{"compound": "HfZrAs2I2", "system": "sheet", "method": "PET-OMat-S (machine-learned potential)", "lowest optical phonon at the zone centre (negative if imaginary) [cm⁻¹]": 34.94}
{"compound": "SiO2", "space_group": "P6222", "system": "at 2.5 GPa", "method": "LDA", "volume [Å³ per atom]": 13.1, "observed": "SiO2 (P6222) at ambient pressure: volume = 13.23 Å³/atom (diffraction)"}
{"compound": "Na2MoO3", "space_group": "C2/m", "method": "optB86b-vdW", "density of states within about 0.4 eV of the Fermi level [states/eV per atom]": 0.347}
{"compound": "Mo6NiRh intermetallic", "space_group": "Pm-3", "system": "biaxial ε_∥ = +2%, (110) plane", "method": "PET-OMAD-S (machine-learned potential)", "volume [Å³ per atom]": 14.8}
{"compound": "aluminum nitride", "system": "[0001] axis strained uniaxially by +2%", "method": "PET-OMat-S (machine-learned potential)", "lowest optical phonon at the zone centre (negative if imaginary) [cm⁻¹]": 233.7}
{"compound": "lonsdaleite silicon", "system": "biaxial ε_∥ = +4.5%, (0001) plane", "method": "PBEsol", "strain normal to the (0001) plane [%]": -1.353}
{"compound": "Al6N5P", "space_group": "Cm", "method": "PBE", "volume [Å³ per atom]": 12.1}
{"compound": "Na2MgSe2", "space_group": "Ibam", "method": "PBEsol+D3(BJ)", "volume [Å³ per atom]": 23.6}
{"compound": "NbTi3Si4", "space_group": "Pm", "method": "LAK", "remark": "doubtful: it includes the strain energy of another functional's geometry", "energy of formation [eV per atom]": -0.68}
{"compound": "double perovskite AgRb2SbCl6", "system": "biaxial ε_∥ = -2.4%, (111) plane", "method": "PBEsol", "calculated band gap [eV]": 1.00}
{"compound": "cadmium zinc oxide (CdZn3O4)", "system": "sheet", "method": "HSE06@PBE", "calculated smallest direct gap [eV]": 3.756}
{"compound": "barium manganese selenide (BaMnSe2)", "space_group": "R-3m", "system": "at a pressure of 6 GPa", "method": "PBE", "net moment [μB per atom]": 1.25}